Calculated properties

PET-OMat-S (machine-learned potential) run on cadmium selenide (No. 194) finished: average volume per atom = 24.1 Å^3/atom [expt.: CdSe (P63mc): volume 28.05 Å³/atom (diffraction)]
DFT-LDA run on Co4NiSi10 (Immm), at 4 GPa finished: average volume per atom = 12.0 Å^3/atom
GGA-PBEsol run on intermetallic IrCoAl2 (No. 123), [001] axis strained uniaxially by +2.4% finished: average volume per atom = 12.5 Å^3/atom
GGA-PBEsol run on SmCo2Ge2 (samarium cobalt germanide) (No. 139), under biaxial strain of -0.8% in the (001) plane finished: average volume per atom = 15.7 Å^3/atom
r²SCAN run on Sc2InAlO6 (scandium indium aluminum oxide) (No. 146), under biaxial strain of +2% in the (0001) plane finished: average volume per atom = 11.3 Å^3/atom
DFT-LDA run on tantalum dioxyfluoride (No. 131) finished: average volume per atom = 14.8 Å^3/atom
vdW-DF-cx run on TaSnPtS6 (P3m1), at 2 GPa finished: average volume per atom = 19.2 Å^3/atom
GGA-PBEsol run on half-Heusler YNiBi finished: average volume per atom = 21.8 Å^3/atom
PET-OMat-S (machine-learned potential) run on zinc-blende gallium(III) phosphide finished: average volume per atom = 20.9 Å^3/atom [expt.: volume 20.24 Å³/atom (diffraction)]
optB88-vdW run on TaSe2 (P63/mmc), at 1 GPa finished: average volume per atom = 22.5 Å^3/atom [expt.: TaSe2 (P63/mmc) at ambient pressure: volume 21.58 Å³/atom (diffraction)]
rev-vdW-DF2 run on ReSnS2Se2 (P3m1) finished: average volume per atom = 21.5 Å^3/atom
PBE+D3(BJ) run on tantalum ditelluride (No. 194) finished: average volume per atom = 25.3 Å^3/atom [expt.: TaTe2 (C2/m): volume 26.32 Å³/atom (diffraction)]
GGA-PBE run on InGaAlSb3 (indium gallium aluminum antimonide) (No. 8) finished: average volume per atom = 32.1 Å^3/atom
PET-OMat-S (machine-learned potential) run on lanthanum hexaboride (No. 221), [001] axis strained uniaxially by -1.5% finished: average volume per atom = 10.1 Å^3/atom [expt.: unstrained LaB6 (Pm-3m): volume 10.26 Å³/atom (diffraction)]
GGA-PBE run on intermetallic IrRu (No. 123) finished: average volume per atom = 14.1 Å^3/atom
DFT-LDA run on Ni2PCl (P4mm) finished: average volume per atom = 15.0 Å^3/atom
GGA-PBE run on HfW2N3 (hafnium tungsten nitride) (No. 10) (remark: doubtful: it relaxed to a cell whose proportions differ from the given one's by over 8%) finished: average volume per atom = 10.7 Å^3/atom
PET-OMat-S (machine-learned potential) run on Ba2ZnBiSb (barium zinc bismuth antimonide) (No. 46), under biaxial strain of +1.2% in the (100) plane finished: average volume per atom = 38.6 Å^3/atom
SCAN run on Ga2Al3P5 (gallium aluminum phosphide) (No. 119), at 3 GPa finished: average volume per atom = 19.7 Å^3/atom
LAK run on intermetallic MnPd (No. 123) (remark: doubtful: it relaxed to a cell whose proportions differ from the given one's by over 8%) finished: average volume per atom = 15.9 Å^3/atom [expt.: volume 14.84 Å³/atom (diffraction)]
GGA-PBEsol run on GaSbAs2 (No. 115) finished: average volume per atom = 27.4 Å^3/atom
SCAN run on yttrium (No. 225), at 6 GPa finished: average volume per atom = 28.9 Å^3/atom [expt.: Y (P63/mmc) at ambient pressure: volume 33.79 Å³/atom (diffraction)]
GGA-PBE run on intermetallic TaNb2MoCo8 (No. 115) finished: average volume per atom = 12.5 Å^3/atom
PET-MAD-S 1.6+D3(BJ) (machine-learned potential) run on SiZrO4 (No. 4) finished: average volume per atom = 9.9 Å^3/atom [expt.: SiZrO4 (I41/amd): volume 10.91 Å³/atom (diffraction)]
r²SCAN run on Li2NbSe2 (P-4m2), P-4m2 order with 100% unlike pairs finished: average volume per atom = 21.2 Å^3/atom
DFT-LDA run on Sn4Ge7Si (No. 156), under biaxial strain of +0.8% in the (0001) plane finished: average volume per atom = 25.8 Å^3/atom
GGA-PBE run on LaY2LuO6 (lanthanum yttrium lutetium oxide) (No. 156), [0001] axis strained uniaxially by +3% finished: average volume per atom = 14.4 Å^3/atom
GGA-PBE run on Pt2NiGe2 (platinum nickel germanide) (No. 38), [100] axis strained uniaxially by -0.5% finished: average volume per atom = 15.6 Å^3/atom
GGA-PBE run on indium bismuthide (No. 129) finished: average volume per atom = 31.3 Å^3/atom [expt.: volume 29.88 Å³/atom (diffraction)]
GGA-PBE run on ZrHfO4 (zirconium hafnium oxide) (No. 4) finished: average volume per atom = 11.8 Å^3/atom
CHGNet 0.3.0 (machine-learned potential) run on Fe3Se4 (C2/m) finished: average volume per atom = 16.6 Å^3/atom [expt.: volume 17.70 Å³/atom (diffraction)]
GGA-PBE run on B2 ScAl, under biaxial strain of +2.4% in the (001) plane finished: average volume per atom = 19.6 Å^3/atom